At the r2SCAN+U level, PbVO<sub>4</sub> (space group C2/c) shows a mean atomic volume of 16.2 Å³ per atom.

At the r2SCAN meta-GGA level, ScInI<sub>6</sub> (space group R3) shows a mean atomic volume of 41.6 Å³ per atom.

According to r2SCAN meta-GGA, LiSbO<sub>3</sub> (space group R-3) has a mean atomic volume of 10.3 Å³ per atom. Experimentally, LiSbO3 (Pnna) has a volume of 10.78 Å³/atom (diffraction).

At the r2SCAN meta-GGA level, Cu<sub>6</sub>Ge (space group R-3) shows a mean atomic volume of 11.9 Å³ per atom.

At the r2SCAN meta-GGA level, Sr<sub>7</sub>La<sub>5</sub>Os<sub>4</sub>O<sub>24</sub> (space group P1) shows a mean atomic volume of 14.8 Å³ per atom.

At the r2SCAN+rVV10 level, AgZn<sub>2</sub>GaTe<sub>4</sub> (space group I-42m) shows a mean atomic volume of 29.2 Å³ per atom.

At the r2SCAN meta-GGA level, CeBiHf<sub>6</sub>Si<sub>8</sub>O<sub>32</sub> (space group I-4) shows a mean atomic volume of 10.1 Å³ per atom.

At the r2SCAN+U level, CaTi<sub>3</sub>O<sub>5</sub> (space group P2<sub>1</sub>/m) shows a mean atomic volume of 11.1 Å³ per atom.

According to r2SCAN+rVV10, Mg<sub>12</sub>CdZn<sub>2</sub>TcTe<sub>16</sub> (space group I-42m) has a mean atomic volume of 32.8 Å³ per atom.

At the r2SCAN+rVV10 level, Ca<sub>20</sub>PbHgSn<sub>6</sub>As<sub>6</sub>Se<sub>18</sub> (space group P31m) shows a mean atomic volume of 26.7 Å³ per atom.

At the r2SCAN meta-GGA level, Ti<sub>4</sub>NbN<sub>5</sub> (space group C2/m) shows a mean atomic volume of 9.7 Å³ per atom.

At the r2SCAN+rVV10 level, (COS)(CO<sub>2</sub>)<sub>7</sub> (space group P1) shows a mean atomic volume of 14.7 Å³ per atom.

According to DFT (PBEsol), Hf<sub>3</sub>N<sub>4</sub> (space group Pnma) has a mean atomic volume of 11.7 Å³ per atom. Experiment gives Hf3N4 (I-43d) a volume of 10.75 Å³/atom (diffraction).

At the r2SCAN+rVV10 level, GeSb3Te6 (space group R-3m) shows a mean atomic volume of 31.4 Å³ per atom.

At the DFT (PBEsol) level, KSc<sub>5</sub>Ir<sub>4</sub>Au<sub>2</sub> (space group P4/mmm) shows a mean atomic volume of 18.1 Å³ per atom.

At the HSE06 hybrid DFT level, tetragonal MgH<sub>2</sub> shows a mean atomic volume of 10.1 Å³ per atom. Measurements on it find a volume of 10.27 Å³/atom (diffraction).